Within r2SCAN, Zn-site B (site 2 of 4) in Hg3Te7Zn4 [P1] (1 out of 8) is found to have a lattice constant a of 4.437 Å, a lattice constant b of 9.962 Å, a lattice constant c of 10.78 Å, a mean distance from the doped site to its 4 nearest neighbours of 2.374 Å and a change in volume per atom of -1.892 %.

Within HSE06, As2BaGeO8 [C2/m] is found to have a lattice constant a of 8.183 Å, a lattice constant b of 5.316 Å and a lattice constant c of 7.840 Å.

Zn-site Ni in CoPtZn2 [P4/mmm] (1 out of 16) was studied in r2SCAN, where its lattice constant a equals 3.825 Å, its lattice constant c equals 3.624 Å, its mean distance from the doped site to its 12 nearest neighbours equals 2.631 Å and its change in volume per atom equals -0.491 %.

In experiments on Cu2GeHgS4 (I-42m), a = 5.487, c = 10.542 Å (diffraction). stannite Cu2GeHgS4 [I-42m] was studied in r2SCAN, where its lattice constant a equals 5.507 Å and its lattice constant c equals 10.49 Å.